DFT results

When ScAl2B6 (scandium aluminum boride) [P6/mmm, No. 191] is calculated with r2SCAN+rVV10, the volume per atom is 8.9 A^3/atom.

When Ce2Ni2In [P4/mbm] is calculated with r2SCAN meta-GGA, the volume per atom is 20.3 A^3/atom.

When VFe64Si63 (vanadium iron silicide) [Pm-3m, No. 221] is calculated with r2SCAN meta-GGA, the volume per atom is 10.2 A^3/atom.

When lanthanum oxyorthosilicate (La2SiO5) [P21/c, No. 14] is calculated with r2SCAN meta-GGA, the volume per atom is 14.7 A^3/atom.

We ran r2SCAN meta-GGA on NaAu9Zn3 intermetallic [C2/m, No. 12] and found that its volume per atom is 17.7 A^3/atom.

When FeTiTe [F-43m] is calculated with r2SCAN+rVV10, the volume per atom is 16.5 A^3/atom.

We ran r2SCAN+rVV10 on HgInAlS4 [I-4] and found that its volume per atom is 24.2 A^3/atom.

We ran r2SCAN meta-GGA on Sr2Cd2P3 (strontium cadmium phosphide) [C2/m, No. 12] and found that its volume per atom is 24.5 A^3/atom.

When Y4Mg3In intermetallic [R-3m, No. 166] is calculated with r2SCAN meta-GGA, the volume per atom is 27.2 A^3/atom.

When Sc5SnTe5 (scandium tin telluride) [C2/m, No. 12] is calculated with r2SCAN meta-GGA, the volume per atom is 27.6 A^3/atom.

When MgFeIr intermetallic [Imma, No. 74] is calculated with r2SCAN meta-GGA, the volume per atom is 15.3 A^3/atom.

When La2NiRh2 intermetallic [Cmce, No. 64] is calculated with r2SCAN meta-GGA, the volume per atom is 20.6 A^3/atom.

We ran r2SCAN meta-GGA on BaYCuTe3 (barium yttrium copper telluride) [Cmcm, No. 63] and found that its volume per atom is 31.5 A^3/atom. When it is measured, the volume is 30.44 Å³/atom (diffraction).

When Zr4PtGa intermetallic [P4/mcc, No. 124] is calculated with r2SCAN meta-GGA, the volume per atom is 20.4 A^3/atom.

We ran r2SCAN+rVV10 on Sr3TaO6 (strontium tantalum oxide) [P21/c, No. 14] and found that its volume per atom is 15.1 A^3/atom.

We ran r2SCAN meta-GGA on DyMn2SiC [Cmcm] and found that its volume per atom is 14.0 A^3/atom.

We ran r2SCAN meta-GGA on PrPdIn intermetallic [P-62m, No. 189] and found that its volume per atom is 23.6 A^3/atom.

We ran GGA-PBEsol on Hf4NbN4 (hafnium niobium nitride) [I4/m, No. 87] and found that its volume per atom is 12.3 A^3/atom.

We ran HSEsol on chalcopyrite copper indium telluride and found that its volume per atom is 29.4 A^3/atom. Measurements on it find a volume of 29.33 Å³/atom (diffraction).

We ran r2SCAN+rVV10 on cesium antimony bromide (Cs3Sb2Br9) [P-3m1, No. 164] and found that its volume per atom is 36.6 A^3/atom. As measured, it has a volume of 37.80 Å³/atom (diffraction).

When ZnInAsTe [R3m, No. 160] is calculated with r2SCAN meta-GGA, the volume per atom is 28.6 A^3/atom.

When ilmenite-type sodium bismuthate is calculated with r2SCAN+rVV10, the volume per atom is 14.1 A^3/atom. Experimentally, NaBiO3 (R-3) has a volume of 14.30 Å³/atom (diffraction).

When ordered Ta0.5Nb0.5O2 [P21, No. 4] is calculated with HSEsol, the volume per atom is 11.4 A^3/atom.

We ran r2SCAN meta-GGA on Ti3Zn2Ga [Cmmm] and found that its volume per atom is 15.5 A^3/atom.

When johachidolite CaAlB3O7 is calculated with r2SCAN meta-GGA, the volume per atom is 8.5 A^3/atom. Experimentally, CaAlB3O7 (Cmme) has a volume of 8.51 Å³/atom (diffraction).

We ran r2SCANh on Zn16CrHf7O32 (zinc chromium hafnium oxide) [C2/m, No. 12] and found that its volume per atom is 12.4 A^3/atom.

When lanthanum tantalate (LaTaO4) [P2/c, No. 13] is calculated with r2SCAN+rVV10, the volume per atom is 13.7 A^3/atom. In the lab, LaTaO4 (Cmc21) shows a volume of 13.61 Å³/atom (diffraction).

We ran r2SCAN meta-GGA on Al3BN4 [P1, No. 1] (no spin) and found that its volume per atom is 9.7 A^3/atom.

We ran HSE06 hybrid DFT on potassium triniobate (KNb3O8) [Cmcm, No. 63] and found that its volume per atom is 15.2 A^3/atom. Experimentally, it has a volume of 14.91 Å³/atom (diffraction).

We ran r2SCAN meta-GGA on Y2PdCu3 intermetallic [Pmc21, No. 26] (no spin) and found that its volume per atom is 18.2 A^3/atom.

When Ge2Cl3F [P-1] is calculated with r2SCAN+rVV10, the volume per atom is 25.5 A^3/atom.

When PbTe3 (lead telluride) [P-421m, No. 113] is calculated with HSE06+D3, the volume per atom is 29.6 A^3/atom.